[MACE-MPA-0 (machine-learned potential)] CoNi2Si6 in Immm, no. 71: atomic volume = 13.2 Å^3/atom
[MACE-MPA-0 (machine-learned potential)] Nd2CuO4 in I4/mmm, no. 139: atomic volume = 13.9 Å^3/atom; vs experiment: volume = 13.57 Å³/atom (293 K, diffraction)
[MACE-MPA-0 (machine-learned potential)] CoAg2Cu in P2/m, no. 10: atomic volume = 15.0 Å^3/atom
[LDA] rock-salt GaN in Fm-3m, no. 225: atomic volume = 9.3 Å^3/atom; vs experiment: GaN (P63mc): volume = 11.52 Å³/atom (diffraction)
[PBEsol] beta-Si3N4 in P63/m, at 4 GPa, started as P63: atomic volume = 10.3 Å^3/atom; vs experiment: Si3N4 (P63/m) at ambient pressure: volume = 10.40 Å³/atom (295 K, diffraction)
[PBE] Mn7FeNi8 in Fmmm, no. 69, -1% uniaxial strain along [100]: atomic volume = 12.3 Å^3/atom
[PBEsol] ScIn3O6 in R3, no. 146, -3% uniaxial strain along [0001]: atomic volume = 12.3 Å^3/atom
[r2SCAN] CaIn2Si2 in P4mm, -1% biaxial strain in the (001) plane: atomic volume = 27.5 Å^3/atom
[r2SCAN] HfCo2 in Fd-3m, no. 227: atomic volume = 13.0 Å^3/atom; vs experiment: volume = 13.68 Å³/atom (diffraction)
[optB88-vdW] diamond cubic Si: atomic volume = 20.4 Å^3/atom; vs experiment: volume = 20.02 Å³/atom (298 K, diffraction)
[LDA] In3As2Sb in I-4m2: atomic volume = 29.6 Å^3/atom
[r2SCAN] InBP2 in P3m1, no. 156, +1% uniaxial strain along [0001]: atomic volume = 18.3 Å^3/atom
[MACE-MPA-0 (machine-learned potential)] CsCl-type MgPd in Pm-3m: atomic volume = 16.1 Å^3/atom; vs experiment: volume = 15.19 Å³/atom (diffraction)
[PBEsol] Ca5OTe4 in I4/mmm, no. 139: atomic volume = 28.3 Å^3/atom
[rev-vdW-DF2] Al2B4N3As3 in Amm2, no. 38: atomic volume = 15.1 Å^3/atom
[MACE-MPA-0 (machine-learned potential)] Sr2RuNbO6 in P4/mmm, no. 123, -2% uniaxial strain along [110]: atomic volume = 13.2 Å^3/atom